Simulation summary

| Compound | Symmetry | Theory | Remark | Highest-frequency Γ mode without LO–TO splitting [cm-1] | expt. |
|---|---|---|---|---|---|
| BaLaF5 | C2/c | DFT-r2SCAN | has imaginary modes; without LO-TO splitting | 419 | - |
| K2MnP2S6 | No. 14 | r²SCAN+rVV10 | without LO-TO splitting | 608 | - |
| SCBO | No. 121 | DFT-r2SCAN | without LO-TO splitting | 1379 | - |
| Al2TiBr8 | No. 15 | r²SCAN+U+rVV10 | without LO-TO splitting | 439 | - |
| scheelite-type KTcO4 | I41/a | DFT-r2SCAN | without LO-TO splitting | 950 | - |
| BiMn2O2(PO4) | Pnma | r²SCAN+U | without LO-TO splitting | 1119 | - |
| Mg4P6N12Te | No. 217 | DFT-r2SCAN | without LO-TO splitting | 1177 | - |
| CuSeF | P2/m | DFT-r2SCAN | has imaginary modes; without LO-TO splitting | 345 | - |
| PrP3O9·3H2O | No. 174 | DFT-r2SCAN | without LO-TO splitting | 3725 | - |
| Ag2CuPtO4 | P2/m | DFT-r2SCAN | without LO-TO splitting | 673 | - |
| copper barium tin selenide | No. 40 | r²SCAN+rVV10 | without LO-TO splitting | 241 | - |
| bismuth tantalate | No. 30 | DFT-r2SCAN | without LO-TO splitting | 819 | - |
| Sc6IrO12 | No. 148 | DFT-r2SCAN | without LO-TO splitting | 757 | - |
| CuVF6 | No. 139 | DFT-r2SCAN | has imaginary modes; without LO-TO splitting | 659 | - |
| InSe2O5F | C2221 | DFT-r2SCAN | without LO-TO splitting | 899 | - |
| Ca(H2SO4)2(HSO4)2 | No. 2 | r²SCAN+rVV10 | without LO-TO splitting | 3227 | - |
| Nd2Ti2O5S2 | I4/mmm | DFT-r2SCAN | without LO-TO splitting | 887 | - |
| As2Se3 | R-3m | r²SCAN+rVV10 | without LO-TO splitting | 256 | - |
| zirconium tungstate | No. 198 | DFT-r2SCAN | without LO-TO splitting | 1036 | highest zone-centre phonon 1030 cm⁻¹ (powder, 298 K, Raman) |
| Ba3CaSn2 | No. 72 | DFT-r2SCAN | without LO-TO splitting | 190 | - |
| Ba2Mg2MnF10 | No. 12 | r²SCAN+U | without LO-TO splitting | 523 | - |
| AgCrO4 | Cmcm | DFT-r2SCAN | has imaginary modes; without LO-TO splitting | 887 | - |
| MoN2F4 | No. 2 | r²SCAN+U+rVV10 | without LO-TO splitting | 2413 | - |
| tetragonal TlInSe2 | I4/mcm | r²SCAN+rVV10 | without LO-TO splitting | 235 | - |
| La2CuTi3O10 | I-4m2 | DFT-r2SCAN | has imaginary modes; without LO-TO splitting | 792 | - |
| Ba2ErCu3O6 | P4/mmm | DFT-r2SCAN | without LO-TO splitting | 630 | - |
| orthorhombic magnesium silicon nitride | - | DFT-r2SCAN | without LO-TO splitting | 968 | highest zone-centre phonon 1026 cm⁻¹ (wurtzite-derived orthorhombic, powder, Raman) |
| YSi3 | No. 139 | DFT-r2SCAN | without LO-TO splitting | 404 | - |
| SrCuF4 | No. 36 | DFT-r2SCAN | without LO-TO splitting | 531 | - |
| CaB4S7 | No. 31 | DFT-r2SCAN | without LO-TO splitting | 780 | - |
| BaSiH6 | No. 166 | DFT-r2SCAN | has imaginary modes; without LO-TO splitting | 1909 | - |
| Zn3BeTe4 | No. 121 | r²SCAN+rVV10 | without LO-TO splitting | 437 | - |